First-principles data

| compound | space group | system | method | remark | result | lab value |
|---|---|---|---|---|---|---|
| Pd6Se | Pnma | (110) surface | the study of adsorption in HSE06 (starting from r2SCAN's structures) | - | adsorption energy of C by HSE06 1.57 eV | - |
| Hf₁₅SiO₃₂ | Im3̄m | - | r²SCAN | - | net magnetic moment 0.00 μB per atom | - |
| HfSe₂S | P2₁/m | - | HSEsol | - | net magnetic moment 0.00 μB per atom | - |
| ErPt₂Si | Pnma | - | r²SCAN | - | volume 17.1 Å³ per atom | - |
| Ba₂Mg₅Pb₃ | Ibam | - | r²SCAN | - | bulk modulus 34 GPa | - |
| Ta₂WOs(110) surface | Fm3̄m | - | the study of adsorption in HSE06 (starting from r2SCAN's structures) | - | adsorption energy of H by HSE06 -1.131 eV | - |
| ordered Sn₀.₁₂₅Ge₀.₈₇₅ | P4̄3m | - | r²SCAN | - | shear modulus 48 GPa; Young's modulus 115 GPa | - |
| CoSnAs | P2₁/c | - | r2SCAN+rVV10 | - | net magnetic moment 0.00 μB per atom | - |
| AgCu₃In₄Te₈ | P1 | neutral tellurium vacancy | r2SCAN+rVV10 | - | change of the net moment by a vacancy 0.00 μB | - |
| FeNi15Sb4 | P4/mmm | - | r²SCAN | - | formation energy -0.09 eV per atom | - |
| Cd₄MnTe₅ | I4̄ | - | r²SCAN | - | theoretical least direct gap 1.48 eV | Cd4MnTe5 (alloy, F-43m): band gap 1.72 eV (UV-visible-NIR absorption edge) |
| GdY₃Fe₄O₁₂(121) surface | Pm | - | r²SCAN | - | surface energy 1.29 J/m² | - |
| Ta₉Nb₁₈SiB₃₆ | Imm2 | no spin | r²SCAN | - | formation energy -0.69 eV per atom | - |
| SrSm₂S₂F₄ | I4/mmm | - | HSE06 | 4f levels left out | theoretical least direct gap 2.60 eV; theoretical band gap with spin-orbit coupling 2.52 eV | - |
| Sr2SnO4 | Pbam | - | r2SCAN+rVV10 | - | depth of the self-trapped hole's level 1.64 eV; hole self-trapping energy 0.61 eV | - |
| Cu2ZnGeTe4 | I-42m | - | r2SCAN+rVV10 | - | shear modulus 26 GPa; Young's modulus 68 GPa | - |
| ZnIn₂SeS₃ | P2/m | - | the study of doping limits (r2SCAN+rVV10, against HSE06's band edges) | - | n-type doping limit below the conduction-band bottom 0.00 eV; p-type doping limit above the valence-band top 1.10 eV; higher doping limit 1.10 eV | - |
| Al₂₇BiP₂₆ | F4̄3m | - | B3LYP | - | volume 21.4 Å³ per atom | - |
| Y(NO₃)₃ | P2₁/c | - | r2SCAN+rVV10 | - | bulk modulus 28 GPa | - |
| AcMg6Zn4 | P-6m2 | - | r²SCAN | - | volume 21.0 Å³ per atom | - |
| La₂Ge₃ | P1̄ | - | r²SCAN | another defect is cheaper | energy of the cheapest swap of two unlike atoms 2.36 eV | - |
| Zr3N4 | Pnma | La on Zr's site | r2SCAN, against HSE06's band edges | - | defect's donor level, below the conduction-band bottom 1.97 eV; defect's acceptor level, above the valence-band top 0.01 eV; defect's deepest level, from the nearer band edge 0.01 eV | - |
| Cu₂ZnSiSe₂S₂ | C2 | - | r²SCAN | - | volume 19.4 Å³ per atom | - |
| BeGeN₂ | Pmc2₁ | - | HSE06 | - | net magnetic moment 0.00 μB per atom | - |